DFT results

## double perovskite Ba2ZnMoO6
HSE results
density: 6.643 g/cm^3
average nearest-neighbor distance: 2.125 Å
lattice constant a: 5.729 Å
lattice parameter c: 8.102 Å
average of the 6 shortest interatomic distances from the Zn site: 2.140 Å
observed: a = 8.103 Å

## Nb1 S4 Zr1 (space group P2/m)
r²SCAN+D3(BJ) results
density of states within about 0.2 eV of the Fermi energy: 0.409 states/eV per atom

## C4H6O2Se2 (space group P-1)
HSE06+D3 results
calculated band-gap energy: 2.88 eV

## As1 Co2 Ni9 (space group P4/mmm)
GGA-PBEsol results
volume per atom: 10.6 A^3/atom

## Lu2SnSe (space group R-3m)
HSE results
volume per atom: 26.0 A^3/atom

## Mo1 S8 V2 (space group Cmm2), P = 1 GPa
r²SCAN+D3(BJ) results
density of states within about 0.4 eV of the Fermi energy: 0.316 states/eV per atom

## Cr1 Mo1 Ru6 (space group P-6m2), ε = +3% along [11-20], all other strain components zero
r²SCAN+SOC results
density of states within about 0.2 eV of the Fermi energy: 1.083 states/eV per atom

## Pb2Hf7O16 (space group R-3), +1.8% shear strain between [1-100] and [0001]
GGA-PBEsol results
remark: doubtful
reciprocal of the direction-averaged inverse hole effective mass: 1.018 m0

## FeCo5Al4 (space group P4/mmm), at 20 GPa
LDA results
magnetic moment: 0.46 μB/atom

## Cd2 Mn2 S1 Se3 (space group P1), -1.2% [001] uniaxial strain
r²SCAN results
lattice constant a: 4.205 Å
lattice constant b: 6.876 Å
lattice parameter c: 7.190 Å
density: 4.821 g/cm^3
average nearest-neighbor distance: 2.520 Å
distance from sulfur to the closest atom in its first coordination shell: 2.448 Å

## Sc2Se3 (space group Fddd), -1% biaxial strain in the (001) plane
HSE results
lattice constant a: 7.650 Å
lattice constant b: 10.77 Å
lattice parameter c: 23.18 Å
density: 4.548 g/cm^3
average nearest-neighbor distance: 2.680 Å
distance from selenium to the closest atom in its first coordination shell: 2.676 Å
observed: Sc2Se3 (Fddd): a = 7.668, b = 10.846 Å (diffraction cell quoted from ICSD 651804, on the paper's own axes); unstrained Sc2Se3 (Sc2S3 type, orthorhombic, Fddd): density = 4.55 g/cm³ (298 K)

## La2Hg6SiGe (space group Amm2)
r²SCAN+SOC results
remark: doubtful: it includes the strain energy of another functional's geometry
formation enthalpy: -0.39 eV per atom

## H6 Pb1 Zn1 (space group R-3m)
HSE results
density of states within about 0.2 eV of the Fermi energy: 0.148 states/eV per atom

## Al2 Fe1 Zr6 (space group P-62m)
LDA results
remark: doubtful: it includes the strain energy of another functional's geometry
formation enthalpy: -0.32 eV per atom

## Cs3 Na1 Te4 (space group Immm)
LAK results
remark: doubtful: it includes the strain energy of another functional's geometry
formation enthalpy: -0.96 eV per atom

## Al2 Ge1 Mg1 O6 (space group R3)
GGA-PBEsol results
volume per atom: 9.1 A^3/atom

## C1 F2 O1 S1 (space group P21/c), (010) in-plane biaxial strain of -2.25%
r²SCAN+D3(BJ) results
remark: doubtful
reciprocal of the direction-averaged inverse hole effective mass: 3.299 m0

## C3H6N10O3 (space group P1), P = 2 GPa
HSE06+D3(BJ) results
calculated band-gap energy: 2.16 eV

## Al2 As3 In2 Sb1 (space group Cmmm)
r²SCAN results
density: 5.932 g/cm^3
average nearest-neighbor distance: 2.758 Å
lattice constant a: 7.994 Å
lattice constant b: 11.27 Å
lattice parameter c: 3.914 Å
average of the 6 shortest interatomic distances from the Sb site: 2.900 Å

## Co1 Sc1 Ta1 (space group P4/nbm)
MACE-MPA-0 (machine-learned potential) results
remark: without LO-TO splitting
highest Γ-point phonon frequency: 224 1/cm

## Mo1 W2 (space group Cmcm)
HSE results
density of states within about 0.2 eV of the Fermi energy: 0.369 states/eV per atom

## Al1 Ga1 Ir4 Ni2 (space group P4/mmm)
GGA-PBEsol results
volume per atom: 13.0 A^3/atom

## Ba2 Pd1 S1 (space group Imma)
GGA-PBEsol results
relative energy vs. R-3m ordering: -9.313 meV atom⁻¹

## C54H58Sn2 (space group P-1)
HSE06+D3(BJ) results
remark: doubtful: it includes the strain energy of another functional's geometry
formation enthalpy: -0.02 eV per atom

## H1 Nb1 S1 Se1 (space group R3m), ε = -4.5% along [11-20], all other strain components zero
r²SCAN+D3(BJ) results
calculated band-gap energy: 1.58 eV

## TaAg8 (space group I4/mmm), at 6 GPa
EAM (force field) results
volume per atom: 16.8 A^3/atom

## As1 Sc2 Te1 (space group R-3m)
r²SCAN results
density of states within about 0.2 eV of the Fermi energy: 0.466 states/eV per atom
avg. Fermi velocity vF: 4.663 10⁵ m/s

## B4 Cr1 Fe1 (space group P6/mmm)
PET-OMat-S (machine-learned potential) results
remark: without LO-TO splitting
highest Γ-point phonon frequency: 880 1/cm

## B4 In3 O12 Y1 (space group R32), P = 16 GPa
LAK results
calculated band-gap energy: 4.99 eV

## ScCu3O6 (space group Cmmm), -1% uniaxial strain along [010]
r²SCAN results
density of states within about 0.2 eV of the Fermi energy: 0.654 states/eV per atom
energy relative to the unstrained structure: 0.889 meV atom⁻¹
uniaxial stress (tension positive): -2.579 GPa

## Ir2 Ni1 Se4 (space group C2/m), ε = -2.4% along [001], all other strain components zero
HSE results
calculated band-gap energy: 0.00 eV

## Bi1 N3 Pu4 (space group Pm-3m)
r²SCAN results
magnetic moment: 2.50 μB/atom